Calculated properties

Crystal	Symmetry	observed	Theory	Theoretical band-gap energy [eV]
PbSnTe$_{2}$	R-3m, rhombohedral	-	evGW0	0.7
Sc$_{4}$RuCu$_{3}$	Im-3m, cubic	-	r²SCAN	0.0
sodium tungstate	Fd-3m, cubic	-	HSE	6.8
Pd4Cu5Al	P-1	-	r2SCAN+rVV10	0.0
K$_{6}$CdTe$_{4}$	P6$_{3}$mc, hexagonal	band gap 2.51 eV (powder, optical)	r²SCAN	2.1
ordered Mg$_{0.25}$Zn$_{0.75}$Te	P-43m, cubic	Mg0.25Zn0.75Te (alloy, F-43m): band gap 2.4 eV (UV-vis-NIR transmittance)	HSE	2.4
Lu2Be2GeO7	P-421m	-	HSE	6.2
ZnIn2GeN4	I-42m	-	an optimally tuned hybrid with spin-orbit coupling	1.6
Gd$_{3}$Y$_{13}$O$_{24}$	P1, triclinic	-	HSE	5.5
Sc3BC3	C2/m	-	r²SCAN	0.0
Sr$_{3}$TeO$_{4}$I$_{2}$	Amm2, orthorhombic	-	HSE	4.2
ZrP$_{2}$O$_{6}$F$_{2}$	P-3m1, trigonal	-	HSE	6.0
CaO$_{3}$	Aea2, orthorhombic	-	HSE	4.7
Bi2SnSe4	R-3m	-	HSE06+D3	0.5
Y2Ge2O7	P43212	-	HSE	5.9
LaAsTe	Pnma	-	HSE	0.5